SevenNet-l3i5 (machine-learned potential) predicts that rhombohedral PtCu2Al2 in R3m (remark: without LO-TO splitting) has a highest Γ-point phonon frequency of 423 cm-1.
PBEsol predicts that monoclinic MgCd2Ca2HgO6 in Cm has a formation enthalpy of -1.81 eV atom⁻¹.
r2SCAN gives tetragonal AuBiO2 in P4mm a formation enthalpy of -0.35 eV atom⁻¹.
PBEsol predicts that trigonal lithium niobate (at 1.5 GPa) (remark: doubtful) has a directional harmonic mean hole mass ⟨1/mh*⟩⁻¹ of 1.814 m_e.
SevenNet-0 (machine-learned potential) predicts that trigonal Rb4SnPtBr12 in P-3m1 has a C44 of 1.10 GPa and a Poisson's ratio (Voigt–Reuss–Hill average) of 0.367.
PBE predicts that orthorhombic IrMoO5 in Amm2 (+1.6% biaxial strain in the (001) plane, other dimensions held) has an electronic density of states near the Fermi level (within about 0.2 eV) of 0.304 states/eV per atom, an E(ε) − E(0) of 11.41 meV atom⁻¹ and an average in-plane stress (tensile positive) of 8.138 GPa.
PBE gives rhombohedral ordered Hg0.8Zn0.2S in R3m (-2.4% biaxial strain in the (10-10) plane) a unit-cell edge length a of 4.211 Å, a cell parameter along the c axis of 49.98 Å, a mass density of 6.852 g/cm³, a nearest-neighbor distance averaged over all atoms of 2.495 Å, a shortest S–X distance (X in the first shell) of 2.328 Å and a largest S–ligand distance in the first coordination shell of 2.567 Å.
PBEsol gives monoclinic AuHgPbP2 in Cm (-3.6% uniaxial strain along [001]) a unit-cell edge length a of 11.44 Å, a cell parameter along the b axis of 3.240 Å, a cell parameter along the c axis of 12.10 Å, a mass density of 10.21 g/cm³, a nearest-neighbor distance averaged over all atoms of 2.470 Å and a shortest Pb–X distance (X in the first shell) of 2.914 Å.
LDA gives tetragonal Li2LuCl5 in I4/m (-2.25% uniaxial strain along [110], other dimensions held) a nearest-neighbor distance averaged over all atoms of 2.340 Å, a shortest Cl–X distance (X in the first shell) of 2.261 Å and a largest Cl–ligand distance in the first coordination shell of 2.616 Å.
PBEsol gives trigonal ordered Mg0.25Zn0.75O in P3m1 (-1% uniaxial strain along [0001]) (remark: doubtful: the differences between the cells may be largely numerical noise or rounding) a directional harmonic mean hole mass ⟨1/mh*⟩⁻¹ of 0.618 m_e.
r2SCAN+D3(BJ) gives tetragonal ZnI2 (zinc iodide) in P4_2/nmc an incompressibility of 16 GPa.
PBE predicts that TaVO5 in P21/m (+1.2% biaxial strain in the (001) plane) has a computed minimum vertical band gap of 1.780 eV.
PBEsol gives trigonal ordered Mg0.5Zn0.5O in P3m1 (-3% biaxial strain in the (10-10) plane) (remark: without LO-TO splitting) a highest Γ-point phonon frequency of 672 cm-1.
r2SCAN gives tetragonal BaAl4 in I4/mmm an atomic volume of 23.6 Å³ per atom.
As measured, CdCr2S4 (normal cubic spinel, Fd-3m) has an ordered moment of 3 μB (single crystal, for Cr, 2 K, SQUID magnetometry). PBE predicts that cadmium chromium sulfide thiospinel (spins alternating (001) planes) has a highest spin magnetic moment among all atomic sites of 3.141 μB.
AM05 predicts that tetragonal NbP (niobium phosphide) in I4_1md has an atomic volume of 15.5 Å³ per atom.